Ga-doped Ge (10^19.85 cm⁻³) grown at 900 °C by our DFT code (r²SCAN) (remark: an upper limit) => log₁₀ of the concentration of compensating charges in cm⁻³ 12
delafossite AgCoO2 in R-3m, (01-12) surface by r²SCAN+rVV10 => E_vac − E_VBM (semilocal DFT) 5.23 eV, electron affinity (semilocal DFT) 4.17 eV
potassium trichlorocadmate in Pnma, #62 by r²SCAN+rVV10 => ΔHf -1.82 eV per atom [measured: formation enthalpy = -844.7 kJ/mol (298 K, quoted from Glushko's handbook)]
Si: silicon with 2 C and 1 O added, and 2 Si removed, structure 77c6bd by our DFT code (PBEsol) => E − E_start -0.25 eV
CeNiGa(101) surface in Pnma, #62 by RPBE (remark: on (101), with the saddle 0.02 eV below the gas) => Ea(N2(g) dissociative adsorption, RPBE) 0.00 eV
KCu4S3 in P4/mmm, #123 by DFT (PBE) => ΔHf -0.41 eV per atom
AsI3 in R-3, (0001) surface by HSE06, with the vacuum from r²SCAN+rVV10 => HSE06 ionisation potential (IP) 6.41 eV, HSE06 electron affinity of the most stable surface 3.64 eV
Ga-doped Si (10^19 cm⁻³) grown at 1000 °C by VASP (PBEsol) (remark: in holes, at the solubility limit) => log₁₀(doping limit/cm⁻³) 20.06
dysprosium orthoaluminate in Imma, #74 by DFT (r2SCAN) (remark: 4f levels left out) => computed energy gap 5.03 eV
LaPt(001) surface in Pmma, #51 by r²SCAN+rVV10 => surface energy 0.91 J/m2
MgRh6P4 in P-6m2, #187 by DFT (r2SCAN) => volume 13.7 Å³ per atom [measured: volume = 13.69 Å³/atom (diffraction)]
La2GeCl2 in P-3m1, #164 by r²SCAN+rVV10 => ΔHf -2.02 eV per atom
InTcO4(TeO3) in P-3, #147 by HSE06+D3 => computed direct band gap 3.40 eV, density ρ 4.63 g/cm^3, energy above the convex hull of competing phases 76 meV/atom
NaLaSiSe4 in P2_1, #4 by r²SCAN+rVV10 => density ρ 4.51 g/cm^3, energy above the convex hull of competing phases -7 meV/atom, cohesion energy 4.40 eV per atom
Ir–Si(110) contact with 2 ML of AlP inserted at the interface by DFT (PBEsol) => log10 of the density of states at midgap 13.62 per eV and cm², separation work 2.11 J/m2
KAcMo2O8 in I-4 by DFT (r2SCAN) => ΔHf -2.67 eV per atom